First-principles data

According to r²SCAN+D3(BJ), TiSnS₂Se₂ in Pm (at 2 GPa) has a density of states within about 0.2 eV of the Fermi energy of 0.203 states/eV per atom.
According to r2SCAN, ZrTi3Sb2P2 in P3m1 has a density of states within about 0.2 eV of the Fermi energy of 0.327 states/eV per atom.
According to LDA, SrCa₂F₆ in P3̄1m (remark: doubtful) has a directionally averaged hole effective mass (harmonic mean) of 3.296 m0.
According to rVV10, Au2N2C2SO in Pm (on the lattice of Ag2N2C2SO) has an avg. NN distance rNN of 1.464 Å and a ⟨dNN⟩ (Au site, 2-fold coordination) of 2.051 Å.
At the PBEsol level, Zn₂HgTe₃ in I2₁2₁2₁ shows a density of states within about 0.4 eV of the Fermi energy of 0.057 states/eV per atom.
At the LDA level, Cs₂Mg₂Si₂O₇ in P3̄1m shows a calculated electronic band gap of 4.37 eV.
According to LAK, perovskite Ti₃AlC has a density of states within about 0.2 eV of the Fermi energy of 0.569 states/eV per atom.
At the LDA level, SnGe4Pb7 in P3m1 shows a formation energy from the elements of 0.21 eV/atom.
According to r2SCAN, tetragonal perovskite SnTiO₃ in P4mm has an average ε∞ of 6.124 and a long-wavelength refractive index n∞ averaged over polarisation directions of 2.475.
At the r2SCAN level, Cd3HgS4 in R3m shows a lowest zone-center optical phonon frequency (negative if imaginary) of 23.37 1/cm and a lattice thermal conductivity perpendicular to the c axis at 300 K of 2.997 W/(m·K).
At the optB86b-vdW level, BaAgAu₂Zn in I4̄m2 shows an atomic volume of 23.5 Å3/atom.
At the r²SCAN+D3(BJ) level, VSn₂S₅Se in P3m1 (on the lattice of ZrSn2S5Se) shows a net magnetization of 0.11 μB per atom.
According to rVV10, hexagonal GaTe in P63/mmc has an atomic volume of 31.7 Å3/atom. When GaTe (C2/m) is measured, the volume is 29.94 Å³/atom (diffraction).
According to HSE06, Ni₃AgAu₂In₆ in R3̄ (+4.5% biaxial strain in the (0001) plane) has an atomic volume of 21.1 Å3/atom.
At the r2SCAN level, Cd₂MnI₅Cl in Cm (-3% uniaxial strain along [100]) shows a net magnetization of 0.56 μB per atom.
At the rMS-RPBEl level, IrCu₃ in Pmm2 shows a density of states within about 0.2 eV of the Fermi energy of 0.675 states/eV per atom.